DFT results

Within revTPSS, SnGeSeTe [R3m, No. 160] is found to have a directionally averaged hole effective mass (harmonic mean) of 0.171 m₀.
Within r2SCAN, tetragonal BaO2 [I4/mmm, No. 139] (remark: doubtful: two programs disagree under PBEsol) is found to have a directionally averaged hole effective mass (harmonic mean) of 2.868 m₀.
Within PBEsol, TiSiO4 [I41/amd, No. 141] is found to have a directionally averaged hole effective mass (harmonic mean) of 1.829 m₀.
Within PBEsol, ZnGa2S4 [P-42m, No. 111] (remark: doubtful) is found to have a directionally averaged hole effective mass (harmonic mean) of 0.508 m₀.
In2SeSH2 [P1, No. 1] ((1+1) SL) was studied in r²SCAN+D3(BJ), where its directionally averaged hole effective mass (harmonic mean) equals 2.473 m₀.
Na2SrSeS [P3m1, No. 156] ((3+3) SL) was studied in SOGGA, where its directionally averaged hole effective mass (harmonic mean) equals 0.734 m₀.
K2ZrTiO6 [P2/m] (2 + 2 superlattice) was studied in PBEsol (remark: doubtful), where its directionally averaged hole effective mass (harmonic mean) equals 3.822 m₀.
TiGeO4 [P21, No. 4] ((2+2) SL) was studied in r2SCAN (remark: doubtful), where its directionally averaged hole effective mass (harmonic mean) equals 2.974 m₀.
GaAlSeS [P3m1, No. 156] was studied in MGGAC, where its directionally averaged hole effective mass (harmonic mean) equals 0.679 m₀.
MgZn3Hg2S2Se4 [Cm, No. 8] was studied in r2SCAN, where its directionally averaged hole effective mass (harmonic mean) equals 0.296 m₀.
wurtzite-derived Mg2SbN3 was studied in revTPSS, where its directionally averaged hole effective mass (harmonic mean) equals 0.464 m₀.
Within LDA+U, O1-NiO2 is found to have a directionally averaged hole effective mass (harmonic mean) of 2.314 m₀.
Sc2VPO8 [I-4m2, No. 119] ((1+1) SL) was studied in PBEsol, where its directionally averaged hole effective mass (harmonic mean) equals 5.168 m₀.
Within PBEsol, rock-salt SrO [Fm-3m, No. 225] is found to have a directionally averaged hole effective mass (harmonic mean) of 0.802 m₀, a G_VRH of 59.48 GPa, an E_Hill of 147.3 GPa, an elastic stiffness c11 of 185.6 GPa, an elastic stiffness c12 of 47.96 GPa and an elastic stiffness c44 of 53.95 GPa. When it is measured, the shear modulus is 59.1 GPa (rock salt, single crystal, 298 K, Hill average from single-crystal constants, ultrasonic pulse), the Young's modulus is 146.9 GPa (240 K, Hill average of single-crystal elastic constants), the C11 is 160.1 GPa (cubic, single crystal, 300 K), the C12 is 45 GPa (ultrasonic pulse-echo) and the C44 is 59.3 GPa (single crystal, 240 K).
Within GLLB-SC, Ba2Ca2SeSTe2 [Pm] (1 + 1 superlattice) is found to have a directionally averaged hole effective mass (harmonic mean) of 0.543 m₀.
LiNbO3-type LiTaO3 was studied in vdW-DF3-opt2 (remark: doubtful), where its directionally averaged hole effective mass (harmonic mean) equals 1.885 m₀.
Ga4TeSeS2 [P3m1, No. 156] ((3+3) SL) was studied in GLLB-SC, where its directionally averaged hole effective mass (harmonic mean) equals 0.282 m₀.
Within PBEsol, Ag2Au2SnGeO4 [P-1, No. 2] ((2+2) SL) (remark: doubtful) is found to have a directionally averaged hole effective mass (harmonic mean) of 0.415 m₀.
Within PBEsol, Cd2Mg4S2Te3Se [Cm, No. 8] is found to have a directionally averaged hole effective mass (harmonic mean) of 0.318 m₀.
Be4CoAl [F-43m, No. 216] was studied in r2SCAN, where its directionally averaged hole effective mass (harmonic mean) equals 0.339 m₀ and its median energy of optical transitions equals 2.406 eV.
T-YTaO4 [I41/a, No. 88] was studied in r2SCAN (remark: doubtful), where its directionally averaged hole effective mass (harmonic mean) equals 2.090 m₀.
Within r²SCAN+D3(BJ), LuHBr2 [P63/mmc, No. 194] is found to have a directionally averaged hole effective mass (harmonic mean) of 1.306 m₀.
Within LDA, Ga2Se2Te [I41md, No. 109] (remark: doubtful) is found to have a directionally averaged hole effective mass (harmonic mean) of 0.411 m₀.
Within MS-B86bl, Mg2ZrTiO6 [R3, No. 146] ((1+1) SL) (remark: doubtful) is found to have a directionally averaged hole effective mass (harmonic mean) of 3.037 m₀.
Ti2Ru3Sb2 [R3m, No. 160] was studied in BLYP, where its directionally averaged hole effective mass (harmonic mean) equals 0.759 m₀.
Within PBEsol, LiCuSiS3 [P1, No. 1] ((2+2) SL) is found to have a directionally averaged hole effective mass (harmonic mean) of 0.855 m₀.
chalcopyrite ZnSiAs2 [I-42d, No. 122] was studied in PBEsol, where its directionally averaged hole effective mass (harmonic mean) equals 0.151 m₀.
Within TASK, BaMgO4 [C2] (remark: doubtful) is found to have a directionally averaged hole effective mass (harmonic mean) of 2.467 m₀.
Ir2TeSeF2 [P3m1] (1 + 1 superlattice) was studied in r²SCAN+D3(BJ), where its directionally averaged hole effective mass (harmonic mean) equals 0.593 m₀.
Within PBEsol, Ba2CPNIBr [Pm, No. 6] ((2+2) SL) (remark: doubtful) is found to have a directionally averaged hole effective mass (harmonic mean) of 1.807 m₀.
BaLiCuO2 [P-4m2] (2 + 2 superlattice) was studied in PBEsol, where its directionally averaged hole effective mass (harmonic mean) equals 1.507 m₀.
Within SCAN, LiNbO3-type MgTiO3 [R3c, No. 161] is found to have a directionally averaged hole effective mass (harmonic mean) of 1.917 m₀.